Calculated properties

Compound  Space group  System  Theory  Remark  Result  lab value
Co4Pd  I4/mmm  -  PBEsol  -  volume 11 Å³ per atom  -
monoclinic CoMnNi2Pd2  P2/m  -  HSE06  doubtful  volume 14 Å³ per atom  -
cubic GaMnNiPt  F-43m  under an applied pressure of 4 GPa  PBEsol  -  volume 13 Å³ per atom  -
tetragonal Au3GaTe4  I-42m  -  PET-OMat-S (machine-learned potential)  -  c44 19.73 GPa; Voigt-Reuss-Hill Poisson ratio ν_VRH 0.363  -
tetragonal Al2CaS4  I422  +0.8% strain applied along the [100] axis  PBEsol  -  E(ε) − E(0) 0.158 meV/atom; σ (uniaxial, tension positive) 0.333 GPa  -
monoclinic Bi3GaS3Te3  Pm  cell parameters taken from Bi3SbS3Te3  r2SCAN+rVV10  -  calculated band gap 0.6 eV  -
Sc3Ag2Hg  P4/mmm  -  HSE06  -  mean density of states in a window of roughly ±0.2 eV centred on EF 0.505 states/eV per atom  -
tetragonal Ga2S3  I41md  +1% strain applied along the [001] axis  r²SCAN  -  calculated smallest direct gap 3.071 eV  unstrained Ga2S3 (monoclinic, Cc): band gap = 3.05 eV (single crystal, 300 K, thermoreflectance)
triclinic C18H14O2Se2  P-1  +1.5% biaxial strain in (010), no Poisson relaxation  r2SCAN+rVV10+SOC  doubtful  average electron effective mass 1.23 m_e  -
monoclinic BiGeS2ScY3  Pm  -  r²SCAN  -  calculated density 5.675 g/cm^3; avg. NN distance rNN 2.795 angstrom; unit-cell parameter a 7.005 angstrom; lattice parameter b 4.090 angstrom; c-axis lattice parameter 7.098 angstrom; lattice parameter β (conventional cell) 108.9 deg  -
monoclinic P3W2  C2/m  -  PBEsol  -  formation energy -0.4 eV/atom  -
theta-Al2O3  -  -  BEEF-vdW  -  hole effective mass (harmonic mean over directions) 4.465 m_e  -
rhombohedral BaN2Zr  R-3m  -1.6% (10-10) biaxial strain  LDA  -  average vF 3.018 10⁵ m/s  -
BaBi2  Cmcm  -  MACE-MPA-0 (machine-learned potential)  -  energy relative to the P21/m phase 16.83 meV/atom  -
Pt5S5O3  Cm  -  r²SCAN  -  average Pt-site bond length (first coordination sphere) 2.304 angstrom  -
rhombohedral B2CrGaO6  R-3  +1.5% strain applied along the [0001] axis  PBEsol+DMFT  -  largest paramagnetic-state d-shell local moment at long times 2.967 Bohr magnetons; largest unscreened (instantaneous) d-shell local moment 3.097 Bohr magnetons  -
InCdCrBr6  P312  -  r²SCAN  -  maximum local spin moment 2.836 Bohr magnetons  -
Sc4CdCu2Zn  R-3m  -  HSE06  -  volume 19 Å³ per atom  -
tetragonal OSn  I4/m  -  rev-vdW-DF2  -  volume 22 Å³ per atom  OSn (P4/nmm): volume = 18.13 Å³/atom (296 K, diffraction)
hexagonal Al6CoGe2  P-6  -3% strain applied along the [11-20] axis  PBEsol  -  volume 16 Å³ per atom  -
orthorhombic CoGeO3  Cmcm  -  HSE06  not the ground state  maximum local spin moment 2.722 Bohr magnetons  CoGeO3 (C2/c): ordered moment = 4.39 μB (single crystal, for Co, 3 K, single-crystal neutron diffraction)
orthorhombic CoNi4Pt3  Imm2  -  r²SCAN  -  net magnetization 0.8 μB/atom  -
rhombohedral Al2In2P3Sb  R3m  -  HSE06  -  calculated smallest direct gap 0.296 eV  -
orthorhombic KTe6U2  Immm  -  WC  -  mean density of states in a window of roughly ±0.2 eV centred on EF 1.607 states/eV per atom; spin polarization around the Fermi energy 92.04 %; maximum local spin moment 1.933 Bohr magnetons  -
andalusite (Al2O5Si)  -  -  r²SCAN  -  volume 11 Å³ per atom  volume = 10.70 Å³/atom (298 K, diffraction)
orthorhombic In2STe2  Imm2  -  TPSS  -  formation energy -0.4 eV/atom  -
orthorhombic AsCoSc2  Amm2  +2.4% biaxial strain in (010), no Poisson relaxation  MACE-MPA-0 (machine-learned potential)  -  E(ε) − E(0) 13.90 meV/atom; mean in-plane stress (negative in compression) 5.038 GPa  -
cubic Ag15Cl3P4S16  I-43d  +1.5% (110) biaxial strain  HSE06  -  calculated density 4.580 g/cm^3; avg. NN distance rNN 2.303 angstrom; minimum first-shell distance around Cl 2.642 angstrom; first-shell Cl bond distance (max.) 2.667 angstrom; strain perpendicular to the (110) plane -1.886 %  -
ZrNbCu2Sn4  Cmm2  P4mm order  r²SCAN  -  unit-cell parameter a 5.780 angstrom; lattice parameter b 5.786 angstrom; c-axis lattice parameter 9.264 angstrom; calculated density 8.426 g/cm^3; avg. NN distance rNN 2.772 angstrom  -
trigonal AlCoRu  P3m1  -  PBEsol+DMFT  -  largest paramagnetic-state d-shell local moment at long times 0.859 Bohr magnetons; largest unscreened (instantaneous) d-shell local moment 1.664 Bohr magnetons; m*/m_band 1.866  -
cubic RuSi  Fm-3m  -  HSE06  -  mean density of states in a window of roughly ±0.2 eV centred on EF 0.197 states/eV per atom  -
trigonal Ga2In4SSe5  P3m1  under an applied pressure of 6 GPa  HSE06+D3  -  unit-cell parameter a 3.776 angstrom; c-axis lattice parameter 23.18 angstrom; calculated density 5.951 g/cm^3; avg. NN distance rNN 2.509 angstrom; minimum first-shell distance around In 2.473 angstrom; first-shell In bond distance (max.) 2.704 angstrom  -